- Sn3Ge3Cl16 (space group P1), +1.5% uniaxial strain along [100]: rVV10 volume 26 Å³ per atom
- PbCdSTe (space group No. 160): MACE-MPA-0 (machine-learned potential) (remark: without LO-TO splitting) highest zone-center phonon 228 cm⁻¹
- PbBiAsS5 (space group No. 2): HSE06 calculated smallest direct gap 2.436 eV, shear modulus (Hill average) 14.49 GPa, Young's modulus (Hill average) 33.83 GPa, Poisson's ratio (Hill average) 0.168, longitudinal speed of sound in a polycrystal 2.673 km/s, transverse speed of sound in a polycrystal 1.690 km/s
- LiHg2TlTe4 (space group I-42m): r²SCAN elastic Debye temperature 135.8 K
- MoPt3Se5Te3 (space group No. 156): r2SCAN+rVV10 formation energy -0.3 eV per atom
- Cu6TaVTe8 (space group No. 115), +3% biaxial strain in (110), no Poisson relaxation: HSE06 mean distance to the nearest neighbour 2.595 Å, shortest distance from Ta to its first shell of neighbours 2.636 Å, longest distance from Ta to its first shell of neighbours 3.084 Å
- hexagonal tungsten monocarbide, (11-20)-plane biaxial strain: -1.5%: r²SCAN volume 10 Å³ per atom; vs experiment: unstrained WC (P-6m2): volume 10.38 Å³/atom (diffraction)
- BaSr2Sc2O6 (space group I4/mmm): r²SCAN volume 16 Å³ per atom
- Rb2MgCdF6 (space group Fm-3m): HLE16 (remark: doubtful) hole mass (harmonic mean over directions) 4.611 m_e
- NbMoSnC (space group No. 164): PBEsol+DMFT largest lasting moment of a d shell in the paramagnet 0.107 μB, largest instantaneous moment of a d shell 1.755 μB, mass enhancement of the quasiparticles 1.097
- CsNa2P (space group No. 166): PBEsol elastic constant C33 17.57 GPa, elastic constant C44 5.46 GPa, Poisson's ratio (Hill average) 0.213, longitudinal speed of sound in a polycrystal 3.161 km/s, transverse speed of sound in a polycrystal 1.908 km/s, elastic Debye temperature 198.8 K
- NiAu2Cu5 (space group No. 47): PBEsol calculated band gap 0.0 eV
- Ta3Re4Si (space group No. 47): r²SCAN volume 16 Å³ per atom
- CdZn5Se4Te2 (space group No. 157): vdW-DF3-opt2 calculated smallest direct gap 0.704 eV
- Sr2CoZnO2S2 (space group No. 156): B3PW91 largest spin moment on one atom 2.554 μB, median energy of the optical transitions 9.721 eV
- Pb3SnS2Se2 (space group No. 25): SOGGA lowest optical phonon at the zone centre (negative if imaginary) -88.79 cm⁻¹
- ReNi5Al (space group No. 123), fixed MnNi5Al cell: PBEsol+DMFT calculated band gap 0.0 eV
- Ni2Ag2In5Bi (space group No. 156): PET-OMat-S (machine-learned potential) formation energy 0.0 eV per atom
- Ge3SSe3Te2 (space group No. 156), -3.6% biaxial strain in (0001), no Poisson relaxation: r2SCAN+D3(BJ) mean distance to the nearest neighbour 2.566 Å, shortest distance from Ge to its first shell of neighbours 2.434 Å, longest distance from Ge to its first shell of neighbours 2.516 Å
- Tl2FeSe2 (space group No. 72): r²SCAN (remark: not the ground state; doubtful) hole mass (harmonic mean over directions) 0.768 m_e
- BeGa2Te4 (space group No. 82), (001)-plane biaxial strain: +1%: PBEsol+D3(BJ) hole mass (harmonic mean over directions) 0.235 m_e
- Fe5CoPt6 (space group No. 71): EAM (force field) volume 13 Å³ per atom
- Ta4VB6 (space group No. 65): SOGGA11 density of states within about 0.4 eV of the Fermi level 0.341 states/eV per atom
- Ta6CuC3S6 (space group C2/m): HSE06 calculated band gap 0.0 eV
- KBrCl6 (space group No. 12): B1WC calculated band gap 3.0 eV
- Bi2GaS4I (space group C2/m), on the lattice of Bi2InS4I: HSE06 calculated band gap 1.9 eV
- Ba2Ca2AsBiS (space group No. 107), fixed Ba2Ca2SbBiS cell: SOGGA electron effective mass 0.17 electron masses
- LaY4 (space group No. 166): PBEsol lowest optical phonon at the zone centre (negative if imaginary) 37.63 cm⁻¹
- MnP-type nickel monogermanide: r²SCAN density of states within about 0.2 eV of the Fermi level 0.302 states/eV per atom
- SnNi3 (space group No. 139): SevenNet-l3i5 (machine-learned potential) volume 13 Å³ per atom; vs experiment: SnNi3 (Fm-3m): volume 13.37 Å³/atom (diffraction)
- BaMn2Pb2 (space group No. 139): HSEsol magnetic moment 0.0 μB per atom
- SnGeSi4C4 (space group No. 8): r²SCAN calculated band gap 0.0 eV